DFT results

compound	symmetry	case	method	remark	top optical phonon [cm⁻¹]	measured
Li2Ga5	P4/mbm	-	PET-OMAD-S (machine-learned potential)	without LO-TO splitting	367	-
PbZrO3	Amm2	-	PET-OMat-S (machine-learned potential)	without LO-TO splitting	534	-
1T-SnS2	-	uniaxial [1-100] strain of +2%	PBEsol+D3	without LO-TO splitting	333	unstrained SnS2 (P-3m1): highest zone-centre phonon = 339 cm⁻¹ (single crystal, room-temperature far-infrared reflectivity)
Cs2PtI3F3	Fmm2	-	PET-MAD-S 1.6 (machine-learned potential)	without LO-TO splitting	536	-
alpha-SnO	P4/nmm	-0.75% biaxial strain in the (001) plane	PBE+D3(BJ)	without LO-TO splitting	463	-
rutile GeO2	P42/mnm	-	DFT (PBE)	without LO-TO splitting	786	highest zone-centre phonon = 873 cm⁻¹ (rutile-type, 300 K, micro-Raman spectroscopy)
GaSb3As4	R3m	-	DFT (PBE)	without LO-TO splitting	269	-
Zr4IrCu3	P4/mmm	-	MACE-MPA-0 (machine-learned potential)	without LO-TO splitting	172	-
MgCd2ZnS4	Pm	+2.4% isotropic strain within the (001) plane	r2SCAN+D4	without LO-TO splitting	330	-
WMoSe3Te	P3m1	uniaxial [1-100] strain of -1.5%	PBE+D3(BJ)	without LO-TO splitting	345	-
Co2ZrSi6	P-3m1	-	PET-OMat-S (machine-learned potential)	without LO-TO splitting	399	-
GeCSi10	Cm	-	GFN1-xTB (tight binding)	without LO-TO splitting	603	-
3C-SiC	F-43m	-3% biaxial strain in the (001) plane, other dimensions held	non-SCC DFTB (tight binding)	without LO-TO splitting	955	unstrained SiC (3C (zinc blende), F-43m): highest zone-centre phonon = 797.5 cm⁻¹ (292 K, FTIR reflectance)
SnSi9	I-4	fixed GeSi9 cell	DFT (PBEsol)	without LO-TO splitting	523	-
PbSrTi2O6	P4mm	-	MACE-MPA-0 (machine-learned potential)	without LO-TO splitting	812	-
c-BN	-	uniaxial [111] strain of +3%	GFN1-xTB (tight binding)	without LO-TO splitting	1003	unstrained BN (zinc blende (cubic), F-43m): highest zone-centre phonon = 1056 cm⁻¹ (Raman scattering)
half-Heusler NiTiSb	-	-	PET-OMat-S (machine-learned potential)	without LO-TO splitting	223	-
PbSi3CGe3	Pmm2	-	GFN1-xTB (tight binding)	without LO-TO splitting	731	-
Tl2LiBiCl6	P4/mmm	-	PET-OMat-S (machine-learned potential)	without LO-TO splitting	242	-
AlBN2	P3m1	+2.4% uniaxial strain along [0001], other dimensions held	DFT (PBEsol)	without LO-TO splitting	969	-
MgHgS2	P4/mmm	-	DFT (PBE)	without LO-TO splitting	253	-
SiGe7	P-43m	-	DFT (PBEsol)	without LO-TO splitting	378	-
Li3AlH6	R-3	uniaxial [0001] strain of +1%	DFT (PBEsol)	without LO-TO splitting	1621	unstrained Li3AlH6 (R-3): highest zone-centre phonon = 1604 cm⁻¹ (Raman)
fluorite-type CoSi2	Fm-3m	-2% biaxial strain in the (001) plane	DFT (PBEsol)	without LO-TO splitting	367	-
PbCl2-type ThO2	-	-	DFT (PBEsol)	without LO-TO splitting	595	ThO2 (Fm-3m): highest zone-centre phonon = 466 cm⁻¹ (by Raman spectroscopy, on a single crystal)
Cd5Zn3S7Se	R3m	-	PET-MAD-S 1.6 (machine-learned potential)	without LO-TO splitting	337	-
CuWO3	Pm-3m	on the lattice of LiWO3	PET-OMat-S (machine-learned potential)	without LO-TO splitting	647	-
Ag3Cu3Sb2	Pmm2	-	PET-OMat-S (machine-learned potential)	without LO-TO splitting	167	-
cubic SrTiO3	-	-3.6% biaxial (110) strain at constant perpendicular cell length	DFT (PBE)	without LO-TO splitting	616	unstrained SrTiO3 (cubic perovskite, Pm-3m): highest zone-centre phonon = 544 cm⁻¹ (single crystal, 300 K, infrared ellipsometry)
Al2NP	R3m	uniaxial [1-100] strain of +2%	DFT (PBEsol)	without LO-TO splitting	639	-
TiNbFe4	F-43m	-	SevenNet-0 (machine-learned potential)	without LO-TO splitting	326	-
ScInSe3	Cm	-	MACE-MPA-0 (machine-learned potential)	without LO-TO splitting	255	-